Simulation summary

| Compound | Space group | System | Functional | Calculated band gap [eV] | experiment |
|---|---|---|---|---|---|
| Cd$_{2}$HgSeTe$_{2}$ | Imm2 | lattice parameters set to Pb$_{2}$HgSeTe$_{2}$ values | PBEsol | 0.00 | - |
| K2TeBrCl5 | I4mm | -1.2% uniaxial strain along [100] | HSE06 | 3.14 | - |
| Ag$_{9}$Zn | Pmmm | - | r2SCAN | 0.00 | - |
| Ba$_{2}$HfGeO$_{6}$ | P4/mmm | - | evGW0@PBEsol | 5.08 | - |
| Ti$_{7}$Te | Fm-3m | lattice parameters set to Zr$_{7}$Te values | PBEsol+DMFT | 0.00 | - |
| ordered SnS$_{0.2}$Te$_{0.8}$ | Imm2 | at 2 gigapascals | LDA | 0.00 | - |
| Zr$_{2}$SnC (zirconium tin carbide) | P6$_{3}$/mmc | lattice parameters set to Zr$_{2}$GeC values | r2SCAN+SOC | 0.00 | - |
| hexagonal lithium peroxide | - | under uniaxial strain of +1.5% in the [1-100] direction, other dimensions fixed | HSE06 | 4.62 | unstrained LiO (P63/mmc): optical gap 3.0 eV (powder, 295 K, UV/Vis diffuse reflectance) |
| VTiPtSe$_{6}$ | P3m1 | - | rev-vdW-DF2 | 0.00 | - |
| AuAl$_{8}$ | I4/mmm | (100) biaxial strain, ε = +1.5% | HSE06 | 0.00 | - |
| NbMo3S7Se | P3m1 | - | LDA | 0.00 | - |
| ScIn$_{3}$S$_{6}$ | R-3 | (10-10) biaxial strain, ε = +0.5% | PBEsol | 1.12 | - |